{"compound": "BaYAlTiO₆", "space_group": "Pc", "method": "r²SCAN", "calculated density [g/cm^3]": 5.75, "crystal binding energy relative to isolated atoms [eV atom⁻¹]": 6.58}
{"compound": "barium metaniobate", "space_group": "Pbam", "method": "HSE", "calculated band-gap energy [eV]": 4.13, "experiment": "BaNb2O6 (C2221): band gap 3.84 eV (powder, diffuse reflectance)"}
{"compound": "PtSnS₄", "space_group": "R-3m", "system": "temperature: 300", "method": "Boltzmann equation in r2SCAN+rVV10", "average lattice thermal conductivity at 300 K (r2SCAN+rVV10) [W m⁻¹ K⁻¹]": 39.1, "r2SCAN BTE phonon thermal conductivity κ_ph in the direction of poorest heat conduction at 300 K [W m⁻¹ K⁻¹]": 1.70, "ratio of κ_L in the most conductive direction to that in the least conductive at 300 K (Boltzmann transport, r²SCAN)": 34.08, "average phonon linewidth-to-frequency ratio at 300 K from the Boltzmann transport equation with r2SCAN [%]": 0.90, "fraction of the phonon thermal conductivity carried by interband tunneling at 300 K (r2SCAN BTE) [%]": 0.00}
{"compound": "SF4", "space_group": "P-421m", "method": "HSE06+D3", "total magnetic moment per atom [μB/atom]": 0.00}
{"compound": "Sc₃HfN₄", "space_group": "Pm-3m", "system": "start: PBEsol", "method": "G0W0@PBEsol", "electron lifetime at 2 eV (G0W0 on PBEsol) [fs]": 7.5, "electron λ_inel (2 eV, G₀W₀ on PBEsol) [nm]": 6.0, "electron λ_inel (5 eV, G₀W₀ on PBEsol) [nm]": 1.3}
{"compound": "Cr₂MoO₆", "space_group": "P4₂/mnm", "system": "temperature: 300", "method": "Boltzmann equation in PET-OMat, on a structure that the potential relaxed and DFT didn't", "mean LTC at 300 K (phonon Boltzmann equation, machine-learned force field) [W m⁻¹ K⁻¹]": 26.38, "BTE-calculated κ_latt in the direction of easiest heat flow at 300 K (ML interatomic potential) [W m⁻¹ K⁻¹]": 31.20, "lowest principal lattice thermal conductivity (LTC) at 300 K from a phonon BTE calculation with a machine learning potential (MLP) [W m⁻¹ K⁻¹]": 23.97, "max-to-min anisotropy ratio of the phonon thermal conductivity at 300 K from BTE calculations with a machine-learned force field": 1.30, "Tr(κ_L)/3 of the isotope-pure crystal at 300 K from the phonon Boltzmann equation with an ML interatomic potential [W m⁻¹ K⁻¹]": 27.08, "mode-averaged relative phonon linewidth ⟨Γ/ω⟩ (MLFF + BTE, 300 K) [%]": 0.97}
{"compound": "KNa₃Li₄(O₂)₄(10-12) slab", "space_group": "P-3m1", "method": "r²SCAN", "ionisation energy [eV]": 2.39}
{"compound": "Mg₂CdO₃", "space_group": "P-3m1", "method": "Boltzmann equation in r2SCAN", "fraction of the phonon thermal conductivity carried by interband tunneling at 300 K (r2SCAN BTE) [%]": 3.74, "ratio of κ_L in the most conductive direction to that in the least conductive at 300 K (Boltzmann transport, r²SCAN)": 1.47, "r2SCAN BTE phonon thermal conductivity κ_ph in the direction of poorest heat conduction at 300 K [W m⁻¹ K⁻¹]": 7.92, "average phonon linewidth-to-frequency ratio at 300 K from the Boltzmann transport equation with r2SCAN [%]": 1.88, "κ_l,avg (300 K, phonon BTE, r2SCAN) [W m⁻¹ K⁻¹]": 10.41}
{"compound": "Ba₃AgBi₄O₁₂", "space_group": "Im-3", "method": "r²SCAN", "total magnetic moment per atom [μB/atom]": 0.00}
{"compound": "CdZnAs4", "space_group": "F222", "method": "r2SCANh, of the electrons alone, at long wavelengths", "birefringence δ": 0.239, "RI": 3.471}
{"compound": "Cu₂GaAlO₄", "space_group": "P-3m1", "method": "r²SCAN", "volume [Å³/atom]": 10.4}
{"compound": "CdSn₃GeTe₂Se₃", "space_group": "P3m1", "method": "r2SCANh", "remark": "without LO-TO splitting", "highest phonon wavenumber at q = 0 (without LO–TO splitting) [cm⁻¹]": 198}
{"compound": "LaCuO3", "space_group": "R-3c", "system": "temperature: 300", "method": "Boltzmann equation in the hybrid HSE06", "remark": "without scattering by spins", "directionally averaged HSE06 κ_L at 300 K [W m⁻¹ K⁻¹]": 2.7, "phonon thermal conductivity κ_ph in the direction where it is lowest, from the Boltzmann equation with HSE06 at 300 K [W m⁻¹ K⁻¹]": 2.48, "HSE06 Boltzmann-transport lattice thermal conductivity anisotropy (highest/lowest direction) at 300 K": 1.27}
{"compound": "Ti₃Ru₂O₁₁", "space_group": "P-1", "method": "r²SCAN", "total magnetic moment per atom [μB/atom]": 0.00}
{"compound": "Be2PdO3", "space_group": "P42/mmc", "method": "DD-RSH-CAM with spin-orbit coupling", "calculated DD-RSH-CAM minimum direct gap minus fundamental gap [eV]": 0.35}
{"compound": "4H-GaAs", "space_group": "P63mc", "system": "(10-16) surface", "method": "r2SCAN+rVV10", "surface energy per unit area [J m-2]": 0.94, "experiment": "GaAs (F-43m): surface energy 0.87 J/m² ((110) face, fracture energy, fracture experiments)"}
{"compound": "Au₂TlSb", "space_group": "P-6m2", "method": "r²SCAN", "enthalpy of formation [eV atom⁻¹]": -0.03}
{"compound": "LuCuZnAs₂", "space_group": "P3m1", "system": "temperature: 300", "method": "r²SCAN", "κ_L along the highest-κ direction at 300 K (r2SCAN, BTE) [W m⁻¹ K⁻¹]": 3.54, "Tr(κ_L)/3 of the isotopically pure material at 300 K (BTE, r2SCAN functional) [W m⁻¹ K⁻¹]": 2.90, "four-phonon scattering rate of heat-carrying phonons normalized to their total rate at 300 K (Boltzmann equation, r2SCAN functional) [%]": 21.0, "mean free path above which phonons carry half of the heat at 300 K (Boltzmann transport, r²SCAN) [nm]": 32.6, "r2SCAN phonon thermal conductivity in the a direction at 300 K from Boltzmann transport theory [W m⁻¹ K⁻¹]": 3.54, "lattice thermal conductivity along the b axis at 300 K (BTE, r2SCAN) [W m⁻¹ K⁻¹]": 3.54}
{"compound": "Tb₂Ni₂O₇", "space_group": "Fd-3m", "method": "r2SCAN+U", "volume [Å³/atom]": 10.8}
{"compound": "ZnGa2GeP4", "space_group": "I-42m", "system": "temperature: 300", "method": "Boltzmann equation in PET-MAD, on a structure that the potential relaxed and DFT didn't", "off-diagonal share of the lattice thermal conductivity at 300 K in an MLIP-based BTE calculation [%]": 0.00, "four-phonon scattering fraction for heat-carrying phonons at 300 K (BTE, MLIP) [%]": 13.0, "MFP below which phonons contribute 50% of κ_lat at 300 K (ML potential, BTE) [nm]": 501.6, "BTE-calculated a-axis lattice thermal conductivity κ_L at T = 300 K using a machine learning potential (MLP) [W m⁻¹ K⁻¹]": 49.71, "κ_L along b at 300 K (BTE, MLIP) [W m⁻¹ K⁻¹]": 49.71, "lattice contribution to the c-axis thermal conductivity at 300 K from Boltzmann transport theory with a machine learning potential (MLP) [W m⁻¹ K⁻¹]": 47.89}
{"compound": "ScMo(BO3)2", "space_group": "R-3", "method": "HSE", "volume [Å³/atom]": 10.0}
{"compound": "Li₂BaSiSe₄", "space_group": "I-42m", "system": "carriers: holes", "method": "a thermal average over PBEsol's bands (fitted to HSE06's, with spin-orbit coupling)", "conductivity effective mass of holes from the HSE06 band structure [m_e]": 0.767}
{"compound": "SrCa₃Sb₄S₈F₄", "space_group": "P1", "method": "r2SCAN+rVV10", "volume [Å³/atom]": 21.2}
{"compound": "SrCoN", "space_group": "Cmcm", "method": "r²SCAN", "enthalpy of formation [eV atom⁻¹]": -0.56}
{"compound": "MgAs2O6", "space_group": "P-31m", "method": "HSE", "calculated band-gap energy [eV]": 5.29}
{"compound": "Cu₂Ga₂Se₃S", "space_group": "C2", "method": "HSE", "enthalpy of formation [eV atom⁻¹]": -0.66}
{"compound": "copper diphosphide", "space_group": "P2₁/c", "method": "r²SCAN", "enthalpy of formation [eV atom⁻¹]": -0.17, "experiment": "formation enthalpy -121 kJ/mol, or -0.418 eV/atom (298 K)"}
{"compound": "copper chromium diselenide", "space_group": "R3m", "method": "r2SCAN+rVV10", "volume [Å³/atom]": 18.8, "experiment": "volume 18.89 Å³/atom (diffraction)"}
{"compound": "LiGa₃SnP₄", "space_group": "R3m", "method": "r2SCAN+rVV10", "calculated density [g/cm^3]": 3.96, "E_compound − E_competing phases [meV per atom]": 35, "crystal binding energy relative to isolated atoms [eV atom⁻¹]": 3.60}
{"compound": "ZnMoN2", "space_group": "P63mc", "method": "r²SCAN", "volume [Å³/atom]": 10.5}
{"compound": "aluminum antimonide", "system": "temperature: 300", "method": "r2SCAN+rVV10", "κ_L along the highest-κ direction at 300 K (r2SCAN, BTE) [W m⁻¹ K⁻¹]": 56.14, "Tr(κ_L)/3 of the isotopically pure material at 300 K (BTE, r2SCAN functional) [W m⁻¹ K⁻¹]": 58.54, "four-phonon scattering rate of heat-carrying phonons normalized to their total rate at 300 K (Boltzmann equation, r2SCAN functional) [%]": 21.3, "mean free path above which phonons carry half of the heat at 300 K (Boltzmann transport, r²SCAN) [nm]": 321.6, "r2SCAN phonon thermal conductivity in the a direction at 300 K from Boltzmann transport theory [W m⁻¹ K⁻¹]": 56.14, "lattice thermal conductivity along the b axis at 300 K (BTE, r2SCAN) [W m⁻¹ K⁻¹]": 56.14, "experiment": "thermal conductivity 0.56 W/(cm K) (zincblende, polycrystal, 300 K, large grain)"}
{"compound": "Lu₂AsTe", "space_group": "R-3m", "method": "r2SCAN+rVV10, from the Fermi surface", "mean free-carrier plasma frequency ω_pl [eV]": 4.27}